PBE predicts that NaInSe2 (R-3m) (ε_biax = +2.4% in the (0001) plane) has a volume per atom of 26.1 A^3/atom. As measured, unstrained NaInSe2 (R-3m) has a volume of 23.79 Å³/atom (diffraction).

PBEsol gives AuIn2 (Fm-3m) (at 1 GPa) a volume per atom of 22.8 A^3/atom. Measurements on AuIn2 (Fm-3m) at ambient pressure find a volume of 22.91 Å³/atom (diffraction).

PBEsol gives VPdSi (P4/nmm) a volume per atom of 14.1 A^3/atom.

r²SCAN predicts that Si2GeSn (Pmm2) (+2.25% biaxial strain in the (001) plane) has a volume per atom of 24.7 A^3/atom.